Simulation summary

- Dy2Au3Ga5 in Ibam, (101) surface: r²SCAN work function Φ 4.07 eV
- B2 YAu (111): r²SCAN work function Φ 3.02 eV
- westerveldite (FeAs), (001) surface plane: r²SCAN work function Φ 5.09 eV
- orthorhombic N1 Ti2 Zn1 (001) in Cmcm, orthorhombic: r²SCAN work function Φ 3.85 eV
- orthorhombic Hf1 Rh3 Zr2 (114) in Immm, orthorhombic: r2SCAN+rVV10 work function Φ 4.07 eV
- tetragonal Cu1 Hg1 Te2 (001) in I-42d, tetragonal: r2SCAN+rVV10 work function Φ 5.10 eV
- cubic Ga1 N1 Sc3 (110) in Pm-3m, cubic: r²SCAN work function Φ 2.69 eV
- orthorhombic Eu (100) in Cmme, orthorhombic: r2SCAN+rVV10 work function Φ 2.55 eV [expt.: Eu (bcc, Im-3m): work function = 2.5 eV (photoemission)]
- orthorhombic N2 Sc1 Ti2 (105) in Immm, orthorhombic: r2SCAN+rVV10 work function Φ 3.05 eV
- Tb5Ge3C in P63/mcm, (11-20) surface: r²SCAN work function Φ 3.91 eV
- monoclinic C3 Er2 Mo2 (31-1) in C2/m, monoclinic: r²SCAN work function Φ 3.58 eV
- orthorhombic Pd5 Ta1 (010) in Cmmm, orthorhombic: r²SCAN work function Φ 4.40 eV
- alpha-Al (111): r²SCAN work function Φ 4.09 eV [expt.: work function = 4.25 eV (single crystal, (111) face, clean surface)]
- YSc2Mg2 in Cmcm, (100) surface: GGA-PBEsol work function Φ 3.20 eV
- EuAuHg2 in Cmcm, (110) surface: r²SCAN work function Φ 3.76 eV
- tetragonal Bi1 La3 O2 (103) in I4/mmm, tetragonal: r2SCAN+rVV10 work function Φ 2.73 eV
- rhombohedral Ga2 Se3 (0001) in R-3m, rhombohedral: r2SCAN+D4 work function Φ 6.07 eV
- L12 CrPt3 (111) in Pm-3m, cubic: r²SCAN work function Φ 5.23 eV
- Ta4AlGe in I422, (332) surface: r²SCAN work function Φ 4.28 eV
- cubic Al1 Co2 Hf1 (110) in Fm-3m, cubic: r²SCAN work function Φ 4.32 eV
- rhombohedral C3 Ti2 W2 (10-17) in R-3m, rhombohedral: r²SCAN work function Φ 4.09 eV
- α-MoB2 (10-11): r²SCAN work function Φ 4.94 eV
- tetragonal Ga2 Hf2 Tc1 (111) in P4/mbm, tetragonal: r²SCAN work function Φ 4.21 eV
- orthorhombic Ge4 Hf2 Ti3 (031) in Pnma, orthorhombic: r²SCAN work function Φ 4.24 eV